monoclinic sodium bismuth hafnium oxide NaBiHf₂O₆ in C2/m by r²SCAN -> magnetization M 0.00 μB per atom
SrEu(CO3)2 in Pmm2 by r²SCAN -> magnetization M 0.70 μB per atom
Li2ZnSiO4 in Pmn21 by r²SCAN -> magnetization M 0.00 μB per atom
tetragonal lithium niobium fluoride LiNbF₆ in P4₂/m by r²SCAN -> magnetization M 0.00 μB per atom
cubic intermetallic Ti₉Rh₇ in Pm-3m by PBE -> magnetization M 0.00 μB per atom
GdPt2 in P63/mmc by r²SCAN -> magnetization M 2.39 μB per atom [experiment: GdPt2 (Fd-3m): net moment = 2.33 μB/atom (roughly, by magnetic measurements)]
CsLaZnTe3 in Cmcm by PBEsol -> magnetization M 0.00 μB per atom
NbReO6 in P4 by r2SCAN+U -> magnetization M 0.00 μB per atom